Q: What does r2SCAN give for CsGeF3 [R3c]?
A: The density is 4.062 g/cm³, the mean distance to the nearest neighbour is 2.107 Å, the lattice constant a is 6.970 Å, the lattice constant c is 15.30 Å and the mean distance from the Ge site to its 6 nearest neighbours is 2.435 Å.

Task: estimate the r2SCAN result for Ag5Cu2Au [P1].
Answer: density 11.20 g/cm³, mean distance to the nearest neighbour 2.694 Å, lattice constant a 5.810 Å, lattice constant b 5.829 Å and lattice constant c 8.095 Å

Task: estimate the r2SCAN+D3(BJ) result for C5H4N2Se2 [P21/m].
Answer: density 2.709 g/cm³, mean distance to the nearest neighbour 1.259 Å, lattice constant a 6.808 Å, lattice constant b 5.627 Å, lattice constant c 8.200 Å and β of the conventional cell 102.7 °

Task: estimate the PBEsol result for Ba2SnBi5 [I4mm].
Answer: density 9.139 g/cm³, mean distance to the nearest neighbour 3.328 Å, lattice constant a 7.111 Å, lattice constant c 10.34 Å and mean distance from the Sn site to its 4 nearest neighbours 3.191 Å

Task: estimate the PBEsol result for Cr4PtPd2Ni3 [P4mm] (remark: not the ground state).
Answer: density 10.91 g/cm³, mean distance to the nearest neighbour 2.498 Å, lattice constant a 2.560 Å, lattice constant c 18.38 Å and mean distance from the Cr site to its 12 nearest neighbours 2.549 Å

Q: What does PBEsol give for W2VCr2N5 [R3m] (remark: doubtful)?
A: The density is 10.76 g/cm³, the mean distance to the nearest neighbour is 2.056 Å, the lattice constant a is 2.916 Å, the lattice constant c is 37.27 Å and the mean distance from the W site to its 6 nearest neighbours is 2.166 Å.

Task: estimate the r2SCAN result for Mg2NiAu3Zn10 [Cm].
Answer: density 9.075 g/cm³, mean distance to the nearest neighbour 2.583 Å, lattice constant a 10.26 Å, lattice constant b 8.470 Å, lattice constant c 5.944 Å and β of the conventional cell 106.7 °

Q: What does r2SCAN give for CoIr3 [Pm-3m] (-1.2% biaxial strain in the (001) plane)?
A: The density is 20.01 g/cm³, the mean distance to the nearest neighbour is 2.632 Å, the shortest distance from Ir to its first shell of neighbours is 2.632 Å, the longest distance from Ir to its first shell of neighbours is 2.662 Å and the strain normal to the (001) plane is 1.051 %.

Q: What does PBEsol give for URh2Ge2 [Fmmm]?
A: The density is 11.63 g/cm³, the mean distance to the nearest neighbour is 2.559 Å, the lattice constant a is 5.719 Å, the lattice constant b is 5.726 Å, the lattice constant c is 10.28 Å and the mean distance from the Ge site to its 5 nearest neighbours is 2.434 Å.

Task: estimate the r2SCAN result for orthorhombic LaInO3.
Answer: density 7.104 g/cm³, mean distance to the nearest neighbour 2.211 Å, lattice constant a 5.956 Å, lattice constant b 8.257 Å, lattice constant c 5.736 Å and mean distance from the In site to its 6 nearest neighbours 2.176 Å
When it is measured, a = 5.92, b = 8.2, c = 5.71 Å (polycrystal, 95% dense, powder X-ray diffraction, on the paper's own axes).

Q: What does r2SCAN+rVV10 give for Sn2HfGeO6 [R3]?
A: The density is 6.181 g/cm³, the mean distance to the nearest neighbour is 1.970 Å, the lattice constant a is 5.152 Å, the lattice constant c is 20.49 Å and the mean distance from the Ge site to its 6 nearest neighbours is 1.907 Å.

Q: What does r2SCAN give for In2VCl5Br [I4mm]?
A: The density is 3.763 g/cm³, the mean distance to the nearest neighbour is 2.514 Å, the lattice constant a is 6.737 Å, the lattice constant c is 10.46 Å and the mean distance from the In site to its 12 nearest neighbours is 3.505 Å.

Q: What does PBEsol give for MnFeCo3Pd3 [P4mm]?
A: The density is 10.08 g/cm³, the mean distance to the nearest neighbour is 2.506 Å, the lattice constant a is 3.731 Å, the lattice constant c is 7.178 Å and the mean distance from the Pd site to its 12 nearest neighbours is 2.662 Å.

Task: estimate the r2SCAN+rVV10 result for CSe2 [P-3m1].
Answer: density 5.604 g/cm³, mean distance to the nearest neighbour 2.250 Å, lattice constant a 3.086 Å, lattice constant c 6.107 Å and shortest distance from C to another atom 2.250 Å

Task: estimate the PBEsol result for Mo3VO8 [Pmm2].
Answer: density 3.681 g/cm³, mean distance to the nearest neighbour 1.855 Å, lattice constant a 3.965 Å, lattice constant b 5.992 Å, lattice constant c 8.864 Å and mean distance from the Mo site to its 5 nearest neighbours 1.936 Å

Task: estimate the r2SCAN result for AsTe [Fm-3m] (+1% uniaxial deformation along [001]).
Answer: density 6.496 g/cm³, mean distance to the nearest neighbour 2.947 Å, shortest distance from As to its first shell of neighbours 2.947 Å, longest distance from As to its first shell of neighbours 2.981 Å and mean transverse strain -0.175 %